Calculated properties

* ordered Ga$_{0.125}$Al$_{0.875}$P (Pm, monoclinic), +2% [010] uniaxial strain: DFT-r2SCAN lattice constant a 6.332 Å, lattice constant b 7.886 Å, lattice constant c 6.646 Å, density 2.534 g/cm³, mean distance to the nearest neighbour 2.369 Å, shortest distance from Ga to its first shell of neighbours 2.368 Å
* MgZnO2 (P3m1): DFT-PBEsol calculated smallest direct gap 1.692 eV [measured: MgZnO2 (alloy, P63mc): band gap 4.5 eV (film)]
* HgZnSSe (R3m, rhombohedral), biaxial ε$_∥$ = +1.5%, (0001) plane: DFT-PBEsol volume 24 Å³/atom
* Fe$_2$Pt$_3$Ni$_3$ (P4mm, tetragonal): DFT-PBEsol volume 13 Å³/atom
* SnReS$_3$Se (P3m1, trigonal): LAK density of states within about 0.2 eV of the Fermi level 0.343 states/eV per atom
* AgZnGaAs2 (P2/m, no. 10): PET-MAD-S 1.6 (machine-learned potential) volume 20 Å³/atom
* CaMgTe$_2$ (P3m1, trigonal), biaxial ε$_∥$ = +3.6%, (0001) plane: DFT-PBEsol lattice constant a 4.910 Å, lattice constant c 7.391 Å, density 3.440 g/cm³, mean distance to the nearest neighbour 2.860 Å, shortest distance from Mg to its first shell of neighbours 2.779 Å, longest distance from Mg to its first shell of neighbours 2.908 Å
* BaSrTi$_2$O$_6$ (Cm, monoclinic): DFT-HSE06 calculated band gap 3.5 eV [measured: Ba0.5Sr0.5TiO3 (alloy, Pm-3m): optical gap 3.96 eV (film)]
* Ga$_2$AlAs$_2$Sb (Imm2, orthorhombic), +1.5% [100] uniaxial strain: PET-MAD-S 1.6 (machine-learned potential) volume 25 Å³/atom
* Ba$_2$TiSnO$_6$ (P4/mmm, tetragonal), +3% [110] uniaxial strain: DFT-r2SCAN lattice constant a 4.126 Å, lattice constant c 8.050 Å, density 6.513 g/cm³, mean distance to the nearest neighbour 2.182 Å, shortest distance from Ti to its first shell of neighbours 1.941 Å, longest distance from Ti to its first shell of neighbours 2.063 Å
* Cu$_2$InGaO$_4$ (P$\bar{3}$m1, trigonal): DFT-PBEsol elastic constant C33 413.9 GPa, elastic constant C44 22.59 GPa, Poisson's ratio (Hill average) 0.364, longitudinal speed of sound in a polycrystal 5.671 km/s, transverse speed of sound in a polycrystal 2.623 km/s, elastic Debye temperature 381.1 K
* WTe$_2$, two-dimensional structure, +0.8% in-plane uniaxial strain perpendicular to the shortest lattice vector: r2SCAN+rVV10 ionization potential 4.9 eV
* AlB$_2$N$_3$ (Cmcm, orthorhombic): HSE06@PBE calculated smallest direct gap 4.114 eV
* ordered Cd$_{0.5}$Zn$_{0.5}$S (Pmc2$_1$, orthorhombic): Stillinger-Weber (force field) lowest optical phonon at the zone centre (negative if imaginary) 84.39 cm⁻¹
* CSnO$_4$ (C2, monoclinic): DFT-PBEsol electron effective mass 0.43 m_e
* PtCu (P-6m2): DFT-PBE density 15.28 g/cm³, mean distance to the nearest neighbour 2.685 Å, lattice constant a 2.733 Å, lattice constant c 4.346 Å, shortest distance from Pt to another atom 2.685 Å [measured: PtCu (hongshiite, R-3m): density 15.75 g/cm³]
* In$_3$SbP$_2$ (I$\bar{4}$m2, tetragonal), biaxial ε$_∥$ = -1.5%, (110) plane: DFT-r2SCAN lowest optical phonon at the zone centre (negative if imaginary) 43.53 cm⁻¹
* WSSe (Cm, monoclinic), +3% [010] uniaxial strain: HSE06@PBE calculated smallest direct gap 1.958 eV [measured: WSSe (alloy, P63/mmc): optical gap 1.77 eV (1 layer, micro-photoluminescence peak)]
* CrBr$_2$ (P$\bar{1}$, triclinic), biaxial ε$_∥$ = -1%, (001) plane: PBE+D3(BJ) volume 25 Å³/atom
* GaB3N3As (Cm): PBE+D3(BJ) formation energy -0.2 eV/atom
* SnGe$_6$C (P3m1, trigonal): rev-vdW-DF2 density of states within about 0.2 eV of the Fermi level 0.057 states/eV per atom
* rutile TiO$_2$, biaxial ε$_∥$ = +3%, (110) plane: GW (G0W0 from PBE) calculated band gap 3.0 eV [measured: unstrained TiO2 (rutile, P42/mnm): band gap 3.0 eV]
* BiVO4 (P-4m2): WC (remark: without LO-TO splitting) highest zone-center phonon 557 cm-1 [measured: BiVO4 (monoclinic scheelite (clinobisvanite), C2/c): highest zone-centre phonon 826 cm⁻¹ (powder, Raman spectroscopy)]
* In$_2$Ga$_2$SSe$_3$ (P3m1, trigonal), biaxial ε$_∥$ = -1%, (0001) plane: PBE0@PBE calculated smallest direct gap 1.954 eV